Simulation summary

compound; symmetry; system; experiment; method; remark; result
Fe2VSe4; C2/m; -; -; rev-vdW-DF2; -; "density of states within about 0.2 eV of the Fermi level 0.755 states/eV per atom; spin polarisation near the Fermi level -11.55 %; largest spin moment on one atom 2.305 μB"
W4SSe7; P3m1; -; -; DFT-HSE06; -; "calculated widest gap near the Fermi level 1.261 eV; calculated gap between filled and empty levels 1.261 eV"
Ag₂S (silver sulphide); Cmcm; nitrogen atom occupying a sulfur lattice site (NS), 1 in 8; -; DFT-PBE; -; "lattice constant a 4.453 Å; lattice constant b 7.463 Å; lattice constant c 7.880 Å; mean distance from the doped site to its 5 nearest neighbours 2.146 Å; change in volume per atom -3.608 %"
HfSnPt₂S₈; -; freestanding sheet; -; DFT-PBEsol; -; formation energy -0.67 eV per atom
Ti₂CoNiSi₈; Cmmm; neutral interstitial nickel (Niᵢ), 24-atom cell; -; DFT-r2SCAN; -; density of states within about 0.4 eV of the Fermi level 0.322 states/eV per atom
C14 SrMg₂ (101̄0); -; 16.7 Å film; -; PET-MAD-S 1.6 (machine-learned potential); -; surface energy 0.58 J/m²
wurtzite BP; P63mc; (11-20) surface, 11.2 Å film; -; LAK; -; electron affinity 4.45 eV
NbP (niobium phosphide); I4₁md; (110) surface plane, 8.2 Å film; -; revTPSS; doubtful: it includes the strain energy of another functional's geometry; surface energy 2.43 J/m²
ordered In₀.₅Ga₀.₅Te; P6₃mc; -; -; r2SCAN+rVV10; -; calculated smallest direct gap 0.626 eV
Hf₄CN₂; I4/mmm; neutral hafnium-site vacancy (VHf) (5-fold site), 35-atom cell, from the pure elements; -; DFT (LDA); -; formation energy 4.66 eV
hexagonal close-packed technetium (0001); -; 4.4 Å film; -; PET-OMat-S (machine-learned potential); -; surface energy 2.05 J/m²
FeB-type YPt; Pnma; -; -; WC+SOC; -; density of states within about 0.2 eV of the Fermi level 0.563 states/eV per atom
VSi₃C₄ (112̄0); P3m1; 7.8 Å film; -; DFT-PBE; -; largest spin moment on one atom 0.218 μB
NbAs; I41md; (110) surface, 4.8 Å film; -; DFT-PBE; -; work function 4.60 eV
Zr3CN2; P-3m1; (10-10) surface, 11.3 Å film; -; RPBE; -; work function 3.38 eV
In2GaAs3; P3m1; neutral Ga vacancy, 24-atom cell; -; DFT-PBEsol; -; calculated gap between filled and empty levels 0.000 eV
wurtzite-derived magnesium germanium nitride (010); -; 16.6 Å film; -; PBE+D3; doubtful: it includes the strain energy of another functional's geometry; surface energy 2.04 J/m²
SnPtS₂Se₂; Pm; freestanding sheet, 2 layers; -; rev-vdW-DF2; doubtful; ionization potential 6.20 eV
α-silver(II) fluoride; Pbca; -; volume 13.59 Å³/atom (diffraction); PBE+D3(BJ); -; volume 14.4 Å³ per atom
CsCl-type SiCo; Pm-3m; Pt substituting for Co, 1 in 16; -; SevenNet-l3i5 (machine-learned potential); -; substitution energy 1.38 eV
orthorhombic silver indium sulfide (110); -; 10.6 Å film; -; HSE06@PBE; -; ionization potential 6.62 eV
Ca₃BN₃ (110); P4/mmm; 7.6 Å film; -; PET-OMat-S (machine-learned potential); -; surface energy 0.58 J/m²
ordered Ge₀.₄Si₀.₆; C2/m; antimony atom occupying a germanium lattice site (SbGe) (next to 4 Ge), 1 in 12; -; GFN1-xTB (tight binding); -; "calculated widest gap near the Fermi level 0.322 eV; calculated gap between filled and empty levels 0.000 eV"
In₂AlAs₃; Cm; -; -; DFT-PBEsol; -; "lattice constant a 7.278 Å; lattice constant b 12.60 Å; lattice constant c 4.201 Å; density 5.084 g/cm³; mean distance to the nearest neighbour 2.514 Å; mean distance from Al to its 4 nearest neighbours 2.470 Å"
zinc-blende CdTe; F-43m; -; band gap 1.45 eV (298 K); DFT-HSE06; -; calculated smallest direct gap 1.412 eV
ZrSSe; C2/m; -; -; rev-vdW-DF2; -; mean electron effective mass 0.55 electron masses
Ca3SnH2; Cmcm; (110) surface, 13.8 Å film; -; DFT-PBEsol; -; surface energy 0.88 J/m²
Sb₂SSeTe; R3m; -; -; PET-MAD-S 1.6+D3(BJ) (machine-learned potential); -; volume 27.8 Å³ per atom
Zr₂OsCu; P4/mmm; -; -; DFT-PBEsol; -; "density of states within about 0.2 eV of the Fermi level 0.805 states/eV per atom; mean Fermi velocity 3.275 10⁵ m/s"
ordered Hf₀.₂₅Zr₀.₇₅O₂; P4̄2m; yttrium atom occupying a zirconium lattice site (YZr) (4-fold site), 8.33% Y; -; DFT-r2SCAN; -; "lattice constant a 5.112 Å; lattice constant c 5.198 Å; mean distance from the doped site to its 4 nearest neighbours 2.234 Å; change in volume per atom 0.953 %"
β-Ga2O3; C2/m; (110) surface, 12.0 Å film; bulk Ga2O3 (C2/m): band gap 4.87 eV (single crystal); HSE06@PBE; -; calculated band gap 3.45 eV
NbMoAl₁₀; R3̄; -; -; SCAN; -; density of states within about 0.4 eV of the Fermi level 0.216 states/eV per atom